First-principles data

chalcopyrite CuGaS2 in #122; PBEsol+D3(BJ); calculated smallest direct gap: 0.802 eV; vs experimental value: band gap = 2.5 eV (chalcopyrite)
Ta2O5 in #12, under uniaxial strain of +0.8% in the [001] direction; evGW@r2SCAN; calculated smallest direct gap: 6.215 eV; vs experimental value: unstrained Ta2O5 (Amm2): band gap = 4.0 eV (powder, diffuse reflectance)
C18H12Br4 in #2, P = 8 GPa; rVV10; calculated smallest direct gap: 1.037 eV
CsYHgSe3 in #63, under uniaxial strain of -0.75% in the [010] direction; M08-HX; calculated smallest direct gap: 4.637 eV; vs experimental value: unstrained CsYHgSe3 (orthorhombic, Cmcm): band gap = 2.54 eV (single crystal, (001) face, measured on (001) crystal face)
C16H11ClO in P1, -0.5% biaxial strain in the (001) plane; HSE06+D3(BJ); calculated smallest direct gap: 3.046 eV; hole effective mass (harmonic mean over directions): 2.519 m0
LaZnPS in R-3m; PBEsol (remark: doubtful: the gap is so narrow that the bands may be crossed or inverted); calculated smallest direct gap: 0.074 eV
Cs2KSnOF5 in I4mm; HSE06; calculated smallest direct gap: 4.713 eV
Ga3Se2S in #156; M08-HX; calculated smallest direct gap: 4.592 eV
1T-TiS2 in #164, under uniaxial strain of +2% in the [0001] direction; HSE06+D3(BJ); calculated smallest direct gap: 1.149 eV
delafossite CuAlO2 in #166, under uniaxial strain of +2% in the [0001] direction; HSE06; calculated smallest direct gap: 4.021 eV; strain energy: 6.244 meV per atom; σ_uniaxial (tensile > 0): 10.58 GPa
wurtzite MgSe in P63mc, -2.25% uniaxial strain along [11-20], other dimensions held; r²SCAN; calculated smallest direct gap: 3.453 eV; vs experimental value: unstrained MgSe (zinc blende, F-43m): band gap = 4.05 eV (300 K)
Hg2Mg4S3Se3 in #156; GLLB-SC; calculated smallest direct gap: 1.921 eV
Sr3MoSe6 in #14; TASK (remark: doubtful: the gap is so narrow that the bands may be crossed or inverted); calculated smallest direct gap: 0.061 eV
2H-SiC in #186; HSE06@PBE; calculated smallest direct gap: 5.081 eV; vs experimental value: SiC (3C, F-43m): smallest direct gap = 6.0 eV (298 K)
Ga6S2OSe6 in #44; HSE06; calculated smallest direct gap: 2.744 eV
GaAlPAs in Pmm2, -2% biaxial strain in the (001) plane; GW (G₀W₀@r2SCAN); calculated smallest direct gap: 2.285 eV
Cs3AsO2S2 in #44; HSE06; calculated smallest direct gap: 4.166 eV
InGa5Al2As8 in #5, P = 4.5 GPa; HSE06; calculated smallest direct gap: 1.755 eV; hole effective mass (harmonic mean over directions): 0.187 m0
Sr2HfZrF12 in #21; PBE0-1/3; calculated smallest direct gap: 10.70 eV
NaCdF3 in #161, under uniaxial strain of +2% in the [11-20] direction; HSE06; calculated smallest direct gap: 5.497 eV; median optical transition energy: 14.98 eV; strain energy: 0.921 meV per atom; σ_uniaxial (tensile > 0): 1.144 GPa
Ru4Si3Ge3 in #21; HSEsol; calculated smallest direct gap: 0.820 eV
InAl5As3P3 in #156, uniaxially strained by -2.25% along [11-20], zero transverse strain; HSE06; calculated smallest direct gap: 1.994 eV; hole effective mass (harmonic mean over directions): 0.316 m0; strain energy: 5.389 meV per atom; σ_uniaxial (tensile > 0): -3.445 GPa
Rb4CdZnSn2 in #12; TPSSh; calculated smallest direct gap: 0.919 eV
CaOF in #12, +1.2% (001) biaxial strain; LDA; calculated smallest direct gap: 3.946 eV